DFT results

DFT (PBEsol) gives the (110) surface of TiCuAl2 (space group P4/mmm) (6.0 Å film) an E_vac − E_F of 4.3 eV.
PET-OMat-S (machine-learned potential) gives a La substitutional on Sr in ordered Ba₀.₅Sr₀.₅Ga₁.₅Al₀.₅ (space group P3m1, trigonal) (site fraction 1/4) an energy of substitution of -0.4 eV.
PBE+D4 predicts that rock salt LuSe (space group Fm3̄m, cubic) has an average DOS within approximately ±0.2 eV of the Fermi level of 0.483 states/eV per atom and a mean carrier speed at the Fermi energy of 8.490 10⁵ m/s.
DFT (PBE) predicts that ordered RuGe₀.₅Si₀.₅ (space group Pmn2₁, orthorhombic) has an average DOS within approximately ±0.2 eV of the Fermi level of 0.696 states/eV per atom.
DFT (PBEsol) predicts that the (112̄0) surface of ordered In₀.₅Al₀.₅P (space group P3m1, trigonal) (18.0 Å thin film) has a surface energy σ of 0.7 J m-2.
PET-OMat-S (machine-learned potential) predicts that O₄TiV (space group I4̄m2, tetragonal) has a mean atomic volume of 12 Å³ per atom.
PBE0@PBE predicts that a sheet of Al₃In₃Se₄Te₂ has a calculated energy band gap of 3.0 eV.
DFT (PBE) gives the (100) surface of HfPtSi₂ (space group Pmn2₁, orthorhombic) (8.2 Å thin film) a surface energy σ of 1.1 J m-2.
DFT (PBEsol) gives a N substitutional on O in anti-CdCl2-type Cs₂O (14.3% N doping) an a-axis lattice constant of 4.162 Å, a unit-cell edge length c of 20.93 Å, a mean distance between the dopant and its 6 nearest neighbours of 2.914 Å and a change in average atomic volume of 3.156 %.
DFT-LDA gives ordered SnPbPBr₀.₅Cl₀.₅ (space group P2/m, monoclinic) an ω_max(Γ) of the simulation cell of 263.3 cm^-1.
DFT (PBE) gives a neutral Se vacancy in ordered CdSe₀.₅Te₀.₅ (space group P4̄m2, tetragonal) (vs. pure elements, 32 atoms/cell) an energy of formation of 2.5 eV.
DFT-LDA predicts that the (10-10) surface of Zr3CN2 (space group P-3m1) (8.5 Å film) (remark: doubtful: it includes the strain energy of another functional's geometry) has a surface energy σ of 3.1 J m-2.
DFT (PBEsol) predicts that a sheet of PbSSeSn has an average nearest-neighbour interatomic distance of 2.657 Å, a thickness excluding van der Waals radii of 2.892 Å, an a-axis lattice constant of 5.951 Å, a length of lattice vector b of 5.951 Å, an average nearest-neighbor distance for sulfur atoms of 2.595 Å and an average nearest-neighbor distance for selenium atoms of 2.718 Å.
DFT (PBE) predicts that the (110) surface of CoMnNiPd (space group Pmm2, orthorhombic) (4.2 Å thin film) has an E_vac − E_F of 4.6 eV.
MACE-MPA-0 (machine-learned potential) gives simple cubic Ge a mean atomic volume of 20 Å³ per atom. Measurements on Ge (Fd-3m) find a volume of 22.63 Å³/atom (diffraction).
DFT (PBEsol) gives a Bi substitutional on S (site 4 of 5) in a sheet of MoS₅SeW₂ (site fraction 1/15) a net μ_spin per cell of 0.955 Bohr magnetons and a highest spin magnetic moment among all atomic sites of 0.203 Bohr magnetons.